DFT results

| Formula | Space group | Theory | Result | experiment |
|---|---|---|---|---|
| Ca₃Cu₂Zn₂Sb₄ | P3̄m1 | DFT-r2SCAN | average volume per atom 24 A^3/atom | - |
| PtBi₂ (platinum dibismuthide) | P31m | r²SCAN+rVV10 | formation enthalpy -0.2 eV atom⁻¹ | - |
| YbMnSb₂ | P4/nmm | DFT-r2SCAN | DOS(EF) 0.42 per eV per atom | - |
| Ba₂ZnZrSe₅ | Cmc2₁ | r²SCAN+rVV10 | average volume per atom 28 A^3/atom | - |
| RaScF5 | Cmcm | r²SCAN+SOC | VB spin splitting 0.00 meV; valence-band spin-splitting coefficient α 0.00 eV Å; spin-orbit-induced spin splitting in the conduction band 0.00 meV; spin-splitting coefficient α for conduction electrons 0.00 eV Å | - |
| LaScSi | I4/mmm | DFT-r2SCAN | average volume per atom 26 A^3/atom | - |
| BiCd(BF4)F6 | P21/c | DFT-r2SCAN | hole effective mass along the b axis 19 m_0; mh* along c 21 m_0 | - |
| Sr₂Pt₈As | Amm2 | DFT-r2SCAN | calculated fundamental gap including spin–orbit effects 0.00 eV | - |
| Tl₃Pm₂TmSe₆ | C2/m | r²SCAN+rVV10 | hole effective mass perpendicular to the ab plane 0.17 m_0; a-axis hole mass mh,a 0.42 m_0; hole effective mass along the b axis 0.42 m_0 | - |
| Zr2Ti3Ir | R-3m | DFT-r2SCAN | DOS(EF) 1.07 per eV per atom | - |
| ZnAl₂Se₄ (zinc aluminum selenide) | I4̄2m | DFT-HSE06 | calculated direct gap Eg^dir 3.08 eV; calculated fundamental gap including spin–orbit effects 2.95 eV; calculated SOC-corrected minimum direct gap 2.95 eV | ZnAl2Se4 (I-4): band gap 3.5 eV (single crystal, 298 K), band gap 3.52 eV (13 K, optical energy gap) |
| BaAg₅Cd | I4̄m2 | DFT-r2SCAN | unscreened plasma frequency 4.84 eV; root-mean-square Fermi velocity 6.36 ×10⁵ m/s; bulk resistivity × electron mean free path 15.5 ×10⁻¹⁶ Ω m²; smallest principal plasma frequency 4.06 eV; largest principal plasma frequency 5.19 eV; electrical resistivity times electron mean free path (ρ·λ) for transport along the best axis 13.9 ×10⁻¹⁶ Ω m² | - |
| Cs₃PuS₃ | P1̄ | r²SCAN+rVV10 | mean Bader charge on cesium atoms 0.79 e; mean Bader charge on plutonium atoms 1.66 e; mean Bader charge on sulfur atoms -1.34 e | - |
| Ba₃AgAu | Pnma | DFT-r2SCAN | mean Bader charge on barium atoms 1.02 e; mean Bader charge on silver atoms -1.49 e; mean Bader charge on gold atoms -1.58 e | - |
| Cu₅AlGe | P4/mmm | DFT-r2SCAN | Cu 3d orbital occupancy per atom 9.7; centre of gravity of the occupied Cu 3d states with respect to the Fermi energy -3.50 eV; Al 3p orbital occupancy per atom 2.9; centre of gravity of the occupied Al 3p states with respect to the Fermi energy -3.72 eV; Ge 4s orbital occupancy per atom 1.6; centre of gravity of the occupied Ge 4s states with respect to the Fermi energy -9.39 eV | - |
| BaCa₂MgNi | P4/mmm | DFT-r2SCAN | ρλ along the worst axis 29.5 ×10⁻¹⁶ Ω m²; degree of spin polarization of the current 12 % | - |